When Pd5InAs in P4/mmm is calculated with r2SCAN, the E_f is -0.53 eV/atom.

When AgHg2InTe4 in I-42m (temperature: 300) is calculated with Boltzmann equation in the hybrid HSE06, the mean phonon thermal conductivity at room temperature from Boltzmann transport with the HSE06 hybrid functional is 1.32 W/mK, the smallest principal value of the HSE06 BTE lattice thermal conductivity tensor at room temperature is 1.24 W/mK, the max-to-min anisotropy ratio of the phonon thermal conductivity at room temperature from HSE06 BTE calculations is 1.10, the average fractional linewidth Γ/ω at room temperature from the HSE06 phonon BTE is 6.00 % and the relative weight of the Wigner coherence term in κ_lat at room temperature (BTE with the HSE06 hybrid functional) is 6.00 %.

We ran HSE06 on Y3Ga5O12 in Ia-3d (remark: without LO-TO splitting) and found that its highest Γ-point phonon frequency is 758 cm^-1.

We ran Boltzmann equation in r²SCAN on Ca3TeO6 in P21/c and found that its fraction of the phonon thermal conductivity carried by interband tunneling at room temperature (r2SCAN BTE) is 15.97 %, its κ_L,max/κ_L,min at room temperature (r2SCAN, BTE) is 1.09, its lattice thermal conductivity along the least conductive direction at room temperature (r2SCAN) is 3.17 W/mK, its mean relative spectral width of the phonon modes at room temperature from Boltzmann transport theory at the r²SCAN level is 2.94 % and its Tr(κ_L)/3 at room temperature from DFT (r2SCAN) and the Boltzmann transport equation is 3.35 W/mK.

We ran r²SCAN+rVV10 on β-Nb2N and found that its middle principal plasma frequency normalised by the highest is 0.79, its solar absorptance of a flat surface is 44 %, its visible light transmission (VLT) at 10 nm film thickness is 18 %, its negative of the ratio of the real to the imaginary part of the permittivity at 633 nm is 0.00, its R at 633 nm is 56 % and its polarization contrast in reflectance at 633 nm is 8 points.

When TlSc3N2 in P63/mmc is calculated with r2SCAN, the density ρ is 6.68 g/cc, the decomposition energy (negative if stable) is 4 meV atom⁻¹, the crystal binding energy relative to isolated atoms is 5.55 eV/atom and the N(E_F) is 0.31 per eV per atom.

When CaAl2O4 in P6322 is calculated with HSE06, the total magnetic moment per atom is 0.00 Bohr magnetons per atom.

We ran HSE06 on LuTaO4 in P2/c and found that its static dielectric constant ε_0 is 19.8. Experiment gives LuTaO4 (P2/c) a static permittivity of 16.2 (M'-type fergusonite, P2/a, ceramic, 300 K, infrared reflectivity fit).